| Crystal | Space group | System | Theory | Remark | Result | lab value |
|---|---|---|---|---|---|---|
| CsCoC4O4 | I-4 | neutral Co vacancy (VCo), 40-atom cell | HSE06 hybrid DFT | - | calculated width of the largest electronic gap close to EF 3.287 eV; calculated ε(lowest unoccupied) − ε(highest occupied) 1.148 eV; net μ_spin per cell 1 Bohr magnetons; largest single-site spin moment (m_max) 0.040 Bohr magnetons | - |
| CdZn3STe3 | Pmm2 | Bi incorporated on the Te sublattice (BiTe) (next to 2 Cd and 2 Zn), 1 in 12 | HSE06 hybrid DFT | - | calculated width of the largest electronic gap close to EF 0.418 eV; calculated ε(lowest unoccupied) − ε(highest occupied) 0.418 eV; net μ_spin per cell 1 Bohr magnetons; largest single-site spin moment (m_max) 0.259 Bohr magnetons | - |
| Sr2SnS3 (strontium tin sulfide) | C2/c | (001) facet, 4.0 Å film | PET-OMat-S (machine-learned potential) | - | surface energy γ 0.51 J m-2 | - |
| CaPd2GaGe (calcium palladium gallium germanide) | P4/nmm | (100) facet, 6.2 Å film | r2SCAN+rVV10+SOC | doubtful: it includes the strain energy of another functional's geometry | surface energy γ 1.27 J m-2 | - |
| Hf6ZrNbN8 (hafnium zirconium niobium nitride) | Cm | neutral Zr-on-Hf antisite (ZrHf) (site 2 of 6), 48-atom cell, from the pure elements | HSE06 hybrid DFT | doubtful: it includes the strain energy of another functional's geometry | E_form -0.25 eV | - |
| SrCaAg2O4 | P-1 | - | DFT (PBEsol) | - | bulk modulus K 97 GPa | - |
| Hf2PtS3Se3 | - | sheet | HISS+SOC | - | ionisation energy 6.39 eV | - |
| La3Au8In3 | C2/m | neutral In-on-La antisite (18-fold site), 28-atom cell, from the pure elements | r2SCAN meta-GGA | - | E_form 2.67 eV | - |
| chalcopyrite MgSiAs2 | I-42d | Pd substituting for Mg, 1 in 16 | r2SCAN meta-GGA | - | substitution energy 1.75 eV | - |
| Y2Ta2C3 (yttrium tantalum carbide) | P-1 | neutral C vacancy (VC) (next to 2 Ta), 35-atom cell | DFT (PBEsol) | - | average DOS within approximately ±0.4 eV of the Fermi level 0.519 states/eV per atom | - |
| In5P2As3 | C2 | (100) surface, 9.5 Å film | r2SCAN meta-GGA | - | surface energy γ 0.90 J m-2 | - |
| Cu6As2PS7 | P1 | close pair | r2SCAN meta-GGA | - | minimum distance between the two phosphorus atoms 3.473 Å | - |
| CaZnIn | Pnma | - | r2SCAN+D3(BJ) | - | average DOS within approximately ±0.4 eV of the Fermi level 0.374 states/eV per atom | - |
| Ti3Rh | Cmcm | (001) surface, 8.8 Å film | r2SCAN meta-GGA | - | surface energy γ 2.18 J m-2 | - |
| Sr2ZnPAs | Cmc2_1 | (100) facet, 6.3 Å film | DFT (PBEsol) | - | surface energy γ 0.98 J m-2 | - |
| CaPdNiAl5 | Imm2 | - | DFT-LDA | - | average DOS within approximately ±0.4 eV of the Fermi level 0.351 states/eV per atom | - |
| Cd2HfSnO6 | R3 | Bi substituting for Sn, 1 in 4 | HSE06 hybrid DFT | doubtful: a hybrid seldom loses a moment, so this one has probably kept a false state from its start | calculated width of the largest electronic gap close to EF 1.697 eV; calculated ε(lowest unoccupied) − ε(highest occupied) 0.000 eV; net μ_spin per cell 0.000 Bohr magnetons; largest single-site spin moment (m_max) 0.000 Bohr magnetons | - |
| Hf2PbC | P63/mmc | - | r2SCAN meta-GGA | - | a-axis lattice constant 3.369 Å; cell length c 14.61 Å; mass per unit volume 13.33 g/cc; ⟨dNN⟩ 2.495 Å; minimum distance between any two atoms 2.282 Å | a = 3.358 Å (powder) |
| Te4O9 | R-3 | - | DD-r2SCANH | - | calculated width of the largest electronic gap close to EF 4.169 eV; calculated ε(lowest unoccupied) − ε(highest occupied) 4.169 eV | - |
| ScCu4Ga3O8 (scandium copper gallium oxide) | P2/m | neutral O vacancy (VO) (site 2 of 4), 32-atom cell, from the pure elements | AM05 | doubtful: it includes the strain energy of another functional's geometry | E_form 4.71 eV | - |
| Ca2LaYIr2Zn2 | C2 | - | r2SCAN+SOC | doubtful: it includes the strain energy of another functional's geometry | energy relative to the composition-weighted average of CaLaIrZn and CaYIrZn in their Amm2 forms 0.433 meV per atom | - |
| Rb2NiH4 | I4/mmm | (100) surface, 8.8 Å film | HSE06 hybrid DFT | - | calculated VBM–CBM gap 2.72 eV | - |
| intermetallic Nb5Mo4Cu | P4/mmm | - | MACE-MPA-0 (machine-learned potential) | without LO-TO splitting | highest phonon wavenumber at q = 0 (without LO–TO splitting) 246 cm⁻¹ | - |
| Nb6Mo5Ge (niobium molybdenum germanide) | C2/m | Ta incorporated on the Mo sublattice (TaMo) (site 3 of 3), 1 in 10 | DFT (PBEsol) | - | average DOS within approximately ±0.4 eV of the Fermi level 0.660 states/eV per atom | - |
| Pt2Ni3 | I4/mmm | (110) surface, 5.7 Å film | HSE06 hybrid DFT | doubtful: the cells may be in different spin or electronic states, so their differences needn't come from the stated change | average DOS within approximately ±0.2 eV of the Fermi level 0.302 states/eV per atom; spin polarization P close to the Fermi level -27.58 %; largest single-site spin moment (m_max) 1.320 Bohr magnetons | - |
| YFe2O4 | C2/m | neutral O vacancy (next to 1 Fe), 28-atom cell | DFT (PBEsol) | doubtful: a label or description may not fit the structure that was computed | average DOS within approximately ±0.4 eV of the Fermi level 0.527 states/eV per atom; spin polarization P close to the Fermi level -8.50 %; net μ_spin per cell 0.461 Bohr magnetons; largest single-site spin moment (m_max) 3.355 Bohr magnetons | - |
| K2VBr6 (potassium vanadium bromide) | C2/m | (110) facet, 11.7 Å film | r2SCAN meta-GGA | - | surface energy γ 0.08 J m-2 | - |
| Sn4SeS3Te4 | Cm | - | HSEsol | doubtful: it includes the strain energy of another functional's geometry | energy relative to the composition-weighted average of SnSTe and SnSeTe in their P21/m forms 0.585 meV per atom | - |
| AgCuIn2S4 (silver copper indium sulfide) | I-42m | (100) facet, 14.1 Å film | PET-OMat-S (machine-learned potential) | - | surface energy γ 0.81 J m-2 | - |
| Y5GeTe4 | - | slab cut parallel to the (001) plane, about 9 Å thick | r2SCAN meta-GGA | - | vacuum work function 2.95 eV | - |
| CsCuSe (cesium copper selenide) | Cmcm | - | PET-MAD-S 1.6 (machine-learned potential) | - | E_f -0.86 eV per atom | - |
| Pt4Au | I4/m | (101) surface, 10.0 Å film | r2SCAN meta-GGA | - | surface energy γ 1.91 J m-2 | - |